Simulation summary

Calculations on Au2 Rh1 Zn4 [I4/mmm, #139] with LAK yield a calculated band gap of 0.00 eV.
With DFT-HSE06, we obtain for Si7 Sn1 [Cm, #8] a calculated band gap of 0.79 eV.
With sX-LDA, we obtain for rhombohedral BN (uniaxial strain ε = -2% along [112̄0]) a calculated band gap of 4.95 eV. Measurements on unstrained BN (3-layer polytype, R3m) find an optical gap of 5.95 eV (8 K, micro-photoluminescence).
Calculations on C1 Si1 [P4₂/mnm, #136] (+1.6% biaxial strain parallel to (001), zero out-of-plane strain) with r²SCANh yield a calculated band gap of 3.04 eV. Measurements on unstrained C1 Si1 (phase not stated) find a band gap of 3.0 eV (300 K, hexagonal polytype, c = 15.117 A).
Calculations on α-AgGaO2 [R-3m] (+3% uniaxial strain along [1-100]) with DFT-PBEsol yield a calculated band gap of 0.60 eV. In the lab, unstrained AgGaO2 (R-3m) shows an optical gap of 2.38 eV (optical onset).
With DFT-r2SCAN, we obtain for C1 N1 Nb1 W1 [Amm2, #38] a calculated band gap of 0.00 eV.
With M06-SX, we obtain for Ga1 Mg2 Pt1 Sr1 [I4mm, #107] a calculated band gap of 0.00 eV.
With DFT-r2SCAN, we obtain for As2 B5 Sb3 [Imm2, #44] a calculated band gap of 0.79 eV.
Calculations on gamma-MgH₂ [Pbcn, #60] (Pca2₁ before geometry optimization) with DFT-HSE06 yield a calculated band gap of 4.74 eV.
Calculations on Al2PAs [P-4m2] (-3% biaxial strain in the (110) plane, other dimensions held) with DFT-HSE06 yield a calculated band gap of 1.92 eV.
Calculations on Ba4 Cu1 O6 Zn1 [C2/m, #12] with DFT-HSE06 yield a calculated band gap of 2.16 eV.
With DFT-PBEsol, we obtain for Ba5 Ca3 Cd2 [P1, #1] a calculated band gap of 0.00 eV.
Calculations on Ag1 As1 Cu1 O4 [I4̄, #82] with SCAN0 yield a calculated band gap of 3.75 eV.
With HISS, we obtain for Mg5 Pd1 Sn1 [P4/mmm, #123] a calculated band gap of 0.00 eV.
With DD-r²SCANH, we obtain for Au2 S1 [Pn3̄m, #224] (uniaxial strain ε = +1.6% along [111]) a calculated band gap of 3.24 eV.
Calculations on K1 Rb1 Te1 [P4/nmm, #129] with GW (G₀W₀@r²SCAN) yield a calculated band gap of 3.50 eV.
With DFT-PBEsol, we obtain for BaCuBSe3 [C2/m] (at 4 GPa) a calculated band gap of 0.37 eV.
With HSEsol, we obtain for Ga2 In1 N5 Sc2 [I4mm, #107] (with the lattice vectors of Sc₂InAl₂N₅) a calculated band gap of 1.68 eV.
Calculations on Cd2 Ga1 Na1 S4 [I4̄2m, #121] with DFT-HSE06 yield a calculated band gap of 2.77 eV.
With DFT-r2SCAN, we obtain for chalcopyrite CdSnP2 [I-42d] a calculated band gap of 0.79 eV. Experimentally, it has a band gap of 1.14 eV.
Calculations on Mg1 Te2 Zn1 [Pmc2₁, #26] (-1.2% equibiaxial strain in (100)) with DFT-HSE06 yield a calculated band gap of 2.54 eV.
Calculations on As1 S3 Zn1 [C2/m, #12] (with the lattice vectors of ZnPS₃) with HSE06+D3(BJ) yield a calculated band gap of 2.60 eV.
Calculations on Ti2PdAg [Fm-3m] with HSEsol yield a calculated band gap of 0.00 eV.
Calculations on In4GaAsP4 [Imm2] with HISS+SOC yield a calculated band gap of 1.53 eV.
With DFT-HSE06, we obtain for Al2 In1 N4 Sc1 [R3m, #160] (+1% equibiaxial strain in (0001)) a calculated band gap of 2.76 eV.
With MS2, we obtain for Sc1 Te2 Tl1 [R3̄m, #166] a calculated band gap of 0.23 eV.
With WC, we obtain for Ag1 La1 Mg1 Pd1 [R3m, #160] a calculated band gap of 0.00 eV.
With DFT-HSE06, we obtain for BeO [P42/mnm] (+1% uniaxial strain along [001]) a calculated band gap of 9.03 eV. In the lab, unstrained BeO (P63mc) shows a band gap of 10.4 eV.
Calculations on Hf3 Pt1 Se8 [P3̄m1, #164] with r²SCAN+SOC yield a calculated band gap of 0.44 eV.
Calculations on AcScTeO6 [P312] (+2% uniaxial strain along [0001]) with DFT-r2SCAN yield a calculated band gap of 3.68 eV.
With rVV10, we obtain for Ga5 In1 S1 Se5 [Cm, #8] (at 2 GPa) a calculated band gap of 0.35 eV.
With DFT-HSE06, we obtain for Al4 As4 Ga2 N1 P1 [Cm, #8] a calculated band gap of 1.11 eV.